Calculations on the ordered Hf0.5Zr0.5Zn2(100) surface [Immm] (6.4 Å thick film) with DFT-LDA yield an E_vac − EF of 4.64 eV.
With GGA-PBEsol, we obtain for the Ta4Ir5Zn(110) surface [P4/mmm] (8.1 Å thick film) an E_vac − EF of 4.75 eV.
With BEEF-vdW, we obtain for the (101) surface of RhSn2 [I4/mcm] (6.4 Å film) an E_vac − EF of 4.45 eV.
Calculations on the Si4C(11-20) surface [R-3m] (3.5 Å thick film) with GGA-PBEsol (remark: doubtful) yield an E_vac − EF of 4.69 eV.
Calculations on a thin film exposing the (110) face of TiMnIrZn (around 8 angstroms thick, outermost titanium swapped out for hafnium) with r²SCAN yield an E_vac − EF of 4.50 eV.
With HSE, we obtain for the (100) surface of SrCo2GeN [Cmcm] (5.8 Å film) an E_vac − EF of 3.69 eV.
Calculations on the Ti6C5O(010) surface [C2/m] (4.5 Å thick film) with HSE yield an E_vac − EF of 4.07 eV.
Calculations on the Ga4NAs2Sb(100) surface [I-42m] (13.8 Å thick film) with r2SCAN+D3(BJ)-ATM yield an E_vac − EF of 4.89 eV.
With WC, we obtain for the Y2C electride(10-11) surface (6.1 Å thick film) an E_vac − EF of 1.73 eV. Measurements on Y2C (R-3m) find a work function of 2.9 eV (polycrystal, photoelectron spectroscopy).
With HSE, we obtain for the V4AlC2P(11-20) surface [P-6m2] (5.9 Å thick film) an E_vac − EF of 4.11 eV.
With HSE, we obtain for the IrNiCu4(101) surface [P4/mmm] (10.1 Å thick film) an E_vac − EF of 4.57 eV.
Calculations on the Mg3Y3IrZn2(10-10) surface [P-62m] (18.5 Å thick film) with optB88-vdW yield an E_vac − EF of 3.16 eV.
With vdW-DF3-opt2, we obtain for a 2D sheet of Pt3TaTeSe7 [Pm] (2-layer slab) (remark: doubtful) an E_vac − EF of 4.91 eV.
With HSE, we obtain for a thin film exposing the (100) face of Zn2InAl2 (~10 Å thick, indexed on the ordered crystal's axes, outermost In replaced by Mg) an E_vac − EF of 4.38 eV.
Calculations on the (100) surface of AuCu2SiS4 [I-42m] (5.4 Å film) with r2SCAN+SOC yield an E_vac − EF of 6.18 eV.
Calculations on the (10-10) surface of CaAg2In [P63/mmc] (4.1 Å film) with WC (remark: doubtful) yield an E_vac − EF of 2.91 eV.